Calculated properties

compound & symmetry & case & theory & result & expt. \\
\hline
Hf3SSe5 & P3m1 & As_Se (site 4 of 5), 20% As-doped & PBE+D3(BJ) & unit-cell edge length a 3.643 Å; c-axis lattice parameter 18.02 Å; average distance from the dopant site to its 3 nearest neighbors 2.726 Å; change in cell volume per atom -3.049 % & - \\
In2Ga9GeAs12 & P3m1 & two solute atoms far from each other & DFT-r2SCAN & unit-cell edge length a 8.131 Å; c-axis lattice parameter 20.08 Å; minimum distance between the two germanium atoms 6.548 Å & - \\
MgCd2ZnO4 & P3m1 & Sb substituting for Cd (site 1 of 2), 1 in 8 & DFT-PBEsol & unit-cell edge length a 3.375 Å; c-axis lattice parameter 11.43 Å; average distance from the dopant site to its 4 nearest neighbors 2.137 Å; change in cell volume per atom 0.790 % & - \\
Ga2AlN3 & P6_3mc & Zn_Ga (site 2 of 2), 1 out of 16 & DFT-PBEsol & unit-cell edge length a 3.155 Å; c-axis lattice parameter 15.43 Å; average distance from the dopant site to its 4 nearest neighbors 1.990 Å; change in cell volume per atom 0.138 % & - \\
SnSi7Ge8 & I-4m2 & - & DFT-r2SCAN & unit-cell edge length a 7.945 Å; c-axis lattice parameter 11.23 Å & - \\
LaPt5 & P6/mmm & - & DFT-PBEsol & unit-cell edge length a 5.377 Å; c-axis lattice parameter 4.367 Å & a = 5.393, c = 4.388 Å \\
GaAl3Sb4 & R3m & - & DFT-PBE & unit-cell edge length a 4.407 Å; c-axis lattice parameter 43.10 Å & - \\
GeSc2Te4 & I-4m2 & Pb substituting for Sc (site 2 of 2), 10% Pb & DFT-PBE & unit-cell edge length a 5.959 Å; c-axis lattice parameter 11.87 Å; average distance from the dopant site to its 6 nearest neighbors 3.181 Å; change in cell volume per atom 2.344 % & - \\
ZrTi3O8 & Pm & - & DFT-PBEsol & unit-cell edge length a 6.042 Å; length of lattice vector b 3.791 Å; c-axis lattice parameter 9.184 Å & - \\
Ge2SiN4 & I-42d & B substituting for Ge, 1 in 8 & DFT-PBEsol & unit-cell edge length a 6.634 Å; c-axis lattice parameter 6.548 Å; average distance from the dopant site to its 4 nearest neighbors 1.604 Å; change in cell volume per atom -3.801 % & - \\
SbOBr3 & C2/m & - & rVV10 & unit-cell edge length a 15.75 Å; length of lattice vector b 3.932 Å; c-axis lattice parameter 9.492 Å & - \\
YScN2 & P3m1 & - & DFT (LDA) & unit-cell edge length a 3.276 Å; c-axis lattice parameter 16.05 Å & - \\
HfPdSi & Pnma & - & DFT-PBEsol & unit-cell edge length a 6.532 Å; length of lattice vector b 3.841 Å; c-axis lattice parameter 7.523 Å & a = 6.57, b = 3.874, c = 7.565 Å (diffraction, on the paper's own axes) \\
Ga4Al4P7As & P3m1 & - & DFT-PBEsol & unit-cell edge length a 3.867 Å; c-axis lattice parameter 25.45 Å & - \\
α-GeSe & Pnma & - & rev-vdW-DF2 & unit-cell edge length a 11.07 Å; length of lattice vector b 3.898 Å; c-axis lattice parameter 4.372 Å & a = 4.44, b = 3.86, c = 10.81 Å (orthorhombic layered, on the paper's own axes) \\
Ge2Si5 & Imm2 & As_Ge (site 4 of 4), 1 out of 8 & DFT-r2SCAN & unit-cell edge length a 3.880 Å; length of lattice vector b 3.884 Å; c-axis lattice parameter 38.51 Å; average distance from the dopant site to its 4 nearest neighbors 2.431 Å; change in cell volume per atom -0.289 % & - \\
GaBP2 & P-4m2 & Cd_Ga, 1 out of 8 & DFT-PBE & unit-cell edge length a 3.493 Å; c-axis lattice parameter 5.267 Å; average distance from the dopant site to its 4 nearest neighbors 2.442 Å; change in cell volume per atom 1.034 % & - \\
pyrite-type SiP2 & Pa-3 & Ge substituting for Si, 1 in 8 & DFT-PBEsol & unit-cell edge length a 5.727 Å; average distance from the dopant site to its 6 nearest neighbors 2.478 Å; change in cell volume per atom 1.439 % & - \\
Ti2CN & Amm2 & - & DFT-PBEsol & unit-cell edge length a 4.245 Å; length of lattice vector b 4.247 Å; c-axis lattice parameter 12.75 Å & - \\
MgCdSSe & P3m1 & In_Cd, 1 out of 9 & DFT-PBEsol & unit-cell edge length a 4.194 Å; c-axis lattice parameter 6.728 Å; average distance from the dopant site to its 4 nearest neighbors 2.608 Å; change in cell volume per atom 1.063 % & - \\
Si & - & Ga_Si, 1 out of 54 & DFT-PBE & unit-cell edge length a 5.483 Å; average distance from the dopant site to its 4 nearest neighbors 2.414 Å; change in cell volume per atom 0.373 % & - \\
Pt2GaSb & Pmn2_1 & - & DFT-PBEsol & unit-cell edge length a 3.826 Å; length of lattice vector b 5.998 Å; c-axis lattice parameter 6.168 Å; ρ 13.65 g/cm^3; average nearest-neighbor distance 2.585 Å; shortest interatomic distance 2.533 Å & - \\
Mo2S3Se & P-1 & - & PBE+D3(BJ) & unit-cell edge length a 3.180 Å; length of lattice vector b 5.502 Å; c-axis lattice parameter 12.65 Å & - \\
CdSe & - & (10-10)-cut slab, roughly 11 angstroms thick & DFT (LDA) & unit-cell edge length a 4.241 Å; length of lattice vector b 6.931 Å; average nearest-neighbor distance 2.552 Å; distance between the outermost atomic planes 9.067 Å & - \\
Sc2Sb4Se6Te3 & P1 & - & r2SCAN+D3(BJ) & unit-cell edge length a 4.020 Å; length of lattice vector b 10.87 Å; c-axis lattice parameter 10.88 Å & - \\
HfZr3O8 & Pmm2 & Sn substituting for Zr (site 1 of 2), 1 in 6 & DFT-PBEsol & unit-cell edge length a 3.607 Å; length of lattice vector b 7.111 Å; c-axis lattice parameter 5.198 Å; average distance from the dopant site to its 4 nearest neighbors 2.011 Å; change in cell volume per atom 0.837 % & - \\
MgCdSn2Se4 & Cmmm & Cl substituting for Se (next to 1 Cd, 1 Mg and 4 Sn), 12.5% Cl & DFT-PBE & unit-cell edge length a 8.311 Å; length of lattice vector b 11.92 Å; c-axis lattice parameter 4.153 Å; average distance from the dopant site to its 6 nearest neighbors 3.035 Å; change in cell volume per atom 2.122 % & - \\
InScN2 & P3m1 & - & DFT-PBEsol & unit-cell edge length a 3.536 Å; c-axis lattice parameter 5.461 Å; ρ 5.274 g/cm^3; average nearest-neighbor distance 2.111 Å; shortest interatomic distance 2.094 Å & - \\
Y3Pt4 & R-3 & In_Pt (site 1 of 3), 1 out of 16 & DFT-r2SCAN & unit-cell edge length a 13.32 Å; c-axis lattice parameter 5.681 Å; average distance from the dopant site to its 8 nearest neighbors 2.989 Å; change in cell volume per atom 1.420 % & - \\
Hf2N2S & P63/mmc & - & DFT-PBEsol & unit-cell edge length a 3.557 Å; c-axis lattice parameter 12.63 Å & - \\
MgAg3 & - & (111)-cut slab, roughly 9 angstroms thick & DFT-PBEsol & unit-cell edge length a 5.769 Å; average nearest-neighbor distance 2.850 Å; distance between the outermost atomic planes 7.232 Å & - \\
WSnS3Se & - & 2D sheet & DFT-PBE & unit-cell edge length a 3.419 Å; length of lattice vector b 6.492 Å; average nearest-neighbor distance 2.468 Å; distance between the outermost atomic planes 3.151 Å; Sn–neighbour distance averaged over the 6 closest atoms 2.744 Å & - \\